First-principles data

MgZn2SSe2 [Imm2] by r2SCAN meta-GGA => heat of formation -1.09 eV per atom
YbNi2Si2 [I4/mmm] by DFT-LDA => V/N 14.2 Å³ per atom
NaLuTe2 [R-3m] by PET-OMat-S (machine-learned potential) => Hill shear modulus 17.77 GPa, Young's modulus (Voigt–Reuss–Hill average) 44.56 GPa, elastic stiffness coefficient c11 64.34 GPa, elastic stiffness coefficient c12 18.16 GPa, elastic stiffness coefficient c13 17.62 GPa, elastic stiffness coefficient c33 41.87 GPa
BaCd2AgGe [I4mm] by PET-MAD-S 1.6 (machine-learned potential) => K_0 49 GPa
PtAg2Cu [Cmmm] by HISS => lowest ω_opt(Γ) (< 0 if imaginary) 57.53 cm-1
SiSbTe3 [P2_1/m] by rVV10 => V/N 31.2 Å³ per atom
In2Ga2As3Sb [P3m1], -0.5% biaxial strain in the (0001) plane by GGA-PBEsol => V/N 26.7 Å³ per atom
rhombohedral antimony telluride [R-3m], +3.6% shear strain between [11-20] and [0001] by MACE-MPA-0+D3(BJ) (machine-learned potential) (remark: without LO-TO splitting) => highest optical phonon frequency at Γ 173 cm-1 [experiment: unstrained Sb2Te3 (rhombohedral, R-3m): highest zone-centre phonon = 165 cm⁻¹ (Raman spectroscopy)]
Fe4SbAs [Imma] by vdW-DF2 => V/N 16.7 Å³ per atom
CsK3Au2Sb2 [Pm] by GGA-PBEsol => Hill shear modulus 7.40 GPa, Young's modulus (Voigt–Reuss–Hill average) 19.51 GPa, ν_VRH 0.318, longitudinal wave velocity of the polycrystalline aggregate 2.289 km/s, aggregate shear-wave velocity V_S 1.183 km/s
sulfur dioxide [P2_12_12_1], +1.5% shear strain between [001] and [010] by rVV10 => calculated VBM–CBM gap 2.48 eV
gallium(II) sulfide [R3m], -1.5% biaxial strain in the (0001) plane by PET-OMat-S+D3(BJ) (machine-learned potential) => V/N 20.9 Å³ per atom [experiment: unstrained GaS (P63/mmc): volume = 21.57 Å³/atom (diffraction)]